Computed values

## indium sodium oxide InNaO in P4/mmm, tetragonal
DFT (PBEsol) results
formation energy: -0.93 eV/atom

## HfZr2N3 in C2/m
PBE+rVV10L results
calculated bandgap energy: 0.00 eV

## zinc blende GaN in F-43m, cubic
DFT (PBE) results
direction-averaged optical dielectric constant: 6.105
polarization-averaged long-wavelength refractive index: 2.471
Δn (ne − no): 0.000
observed: electronic permittivity = 5.35 (zinc blende, single crystal, 300 K), refractive index = 2.5 (zincblende, at 413 nm)

## tsumoite (BiTe), (0001) biaxial strain, ε = -1.6%
PET-MAD-S 1.6+D3(BJ) (machine-learned potential) results
strain energy per atom: 2.645 meV/atom
direction-averaged in-plane stress σip (positive for tension): -0.783 GPa

## CaCl2-type CaBr2 in Pnnm, orthorhombic
DFT (PBEsol) results
remark: without LO-TO splitting
top zone-centre optical mode: 211 1/cm

## CdBeSeTe in Pmm2, orthorhombic
PET-OMat-S (machine-learned potential) results
remark: without LO-TO splitting
top zone-centre optical mode: 453 1/cm

## Fe2GeS2Se in Pc, monoclinic, -1.6% uniaxial deformation along [001]
DFT (PBEsol) results
calculated min. direct gap: 0.349 eV

## lithium aluminum tungsten oxide LiAlW2O8 in P2, monoclinic, (100) biaxial strain, ε = -1.5%
DFT (PBE) results
lattice constant a: 4.638 Å
b-axis length: 5.570 Å
c-axis lattice parameter: 4.825 Å
D_calc: 7.055 g/cm^3
⟨dNN⟩: 1.868 Å
shortest O–neighbor distance in the first coordination shell: 1.811 Å

## strontium hafnium fluoride Sr3HfF10 in Pmmm, orthorhombic
mBJ results
calculated min. direct gap: 6.949 eV

## Sr5Co5In intermetallic in P-6m2, hexagonal
DFT (PBE) results
formation energy: 0.11 eV/atom

## Pd3Cu3Sn2 in R-3m, on the lattice of Ni3Cu3Sn2
DFT (PBE) results
⟨dNN⟩: 2.548 Å
mean distance between the palladium site and the 14 closest atoms: 2.815 Å

## BiTaS2Se2 in P3m1, at 3 GPa
r2SCAN+rVV10 results
average DOS within approximately ±0.2 eV of the Fermi level: 0.654 states/eV per atom

## L12 TaCo3, 3 GPa
PET-MAD-S 1.6 (machine-learned potential) results
volume per atom: 11.5 A^3/atom
observed: TaCo3 (Pm-3m) at ambient pressure: volume = 12.36 Å³/atom (diffraction)

## ordered ZnS0.5Se0.5 in P3m1, trigonal, +1% uniaxial deformation along [11-20]
DFT (PBE) results
strain energy per atom: 0.480 meV/atom
uniaxial stress σ (positive in tension): 0.771 GPa

## CdZnO2 in P3m1
DFT (LDA) results
volume per atom: 13.4 A^3/atom

## silver lithium bismuth antimonide Ag2Li4BiSb in P4/nmm, tetragonal, -1% uniaxial deformation along [100]
DFT (LDA) results
average DOS within approximately ±0.4 eV of the Fermi level: 0.167 states/eV per atom
strain energy per atom: 0.443 meV/atom
uniaxial stress σ (positive in tension): -0.750 GPa